First-principles data

When Pd3P2S8 in No. 164 is calculated with PBE+D3(BJ), the atomic volume is 22 A^3/atom. When Pd3P2S8 (P-3m1) is measured, the volume is 22.54 Å³/atom (diffraction).

When the (11-20) facet of RuLuS2 in No. 166 (7.7 Å slab) is calculated with DFT-PBE, the nearest-neighbor distance averaged over all atoms is 2.432 angstrom, the vertical distance between the film's topmost and bottommost nuclei is 5.918 angstrom and the closest atom–atom distance is 2.325 angstrom.

We ran PET-OMat-S (machine-learned potential) on the (010) facet of Sn8AuNi in No. 21 (17.1 Å slab) and found that its surface energy γ is 0.3 J/m².

When a neutral gallium-site vacancy (next to 1 As and 3 P) in Ga3P2As in No. 156 (24-atom host supercell) is calculated with MS2, the theoretical widest gap in the density of states around E_F is 1.490 eV and the theoretical electronic gap between occupied and empty levels is 0.000 eV.

When ZnSiO3 in No. 155 is calculated with MACE-MPA-0 (machine-learned potential), the bulk modulus B_0 is 205 GPa. As measured, ZnSiO3 (ilmenite) has a bulk modulus of 216 GPa (K' assumed 4, static compression XRD).

We ran PET-OMat-S (machine-learned potential) on yttrium substituting for potassium in CuKH3 in No. 140 (substitution level 1/8) and found that its ΔE_sub is -2.2 eV.

We ran PET-MAD-S 1.6 (machine-learned potential) on Si2Ge in Pm and found that its formation energy from the elements is 0.4 eV per atom.

When tungsten substituting for rhenium in ReCs2Cl6 in No. 225 (substitution level 1/4) is calculated with DFT-HSE06 (remark: doubtful: the run may have ended in a false, metastable or unconverged electronic or spin state), the theoretical widest gap in the density of states around E_F is 1.609 eV, the theoretical electronic gap between occupied and empty levels is 1.609 eV, the total magnetization of the cell is 7 μ_B and the maximum site-projected spin moment is 1.887 μ_B.

When a (001) film of SiO2 (about 9 Å thick, with S for the outermost O) is calculated with DFT-PBE, the nearest-neighbor distance averaged over all atoms is 1.678 angstrom, the vertical distance between the top and bottom atoms is 9.579 angstrom and the shortest interatomic distance between a substituted site and the remainder of the film is 1.946 angstrom.

When Si3Ge3N8 in Pm is calculated with DFT-HSE06 (remark: doubtful: it includes the strain energy of another functional's geometry), the formation energy referenced to the P63/m phases of Si3N4 and Ge3N4 is 14.64 meV atom⁻¹.

When the (110) facet of tetragonal VLaO4 in No. 141 (10.5 Å slab) is calculated with DFT-r2SCAN, the ionization energy is 7.4 eV.

We ran DFT-HSE06 on the (100) facet of GaIn2As2Sb in No. 44 (8.8 Å slab) and found that its theoretical bandgap energy is 1.5 eV.

When a nanosheet of BiSbTe3 in No. 11 (2 ML) is calculated with PBE+D3(BJ), the ionization energy is 4.8 eV.

We ran DFT-PBEsol on HfTiO4 in I41/a and found that its low-frequency dielectric constant is 31. When HfTiO4 (Pbcn) is measured, the static permittivity is 33.3 (ceramic, quenched (high) form).

When InAgS2 in No. 40 is calculated with DFT-PBEsol, the lattice parameter a is 8.185 angstrom, the b is 8.168 angstrom, the c lattice constant is 11.46 angstrom, the mass density is 4.973 g cm⁻³, the nearest-neighbor distance averaged over all atoms is 2.452 angstrom and the average distance between Ag and its 4 nearest neighbours is 2.493 angstrom. In experiments on InAgS2 (chalcopyrite, I-42d), the density is 5 g/cm³ (X-ray).

We ran DFT (LDA) on the (11-20) facet of AlBNSb in No. 160 (10.2 Å slab) (remark: doubtful: it includes the strain energy of another functional's geometry) and found that its surface energy γ is 0.6 J/m².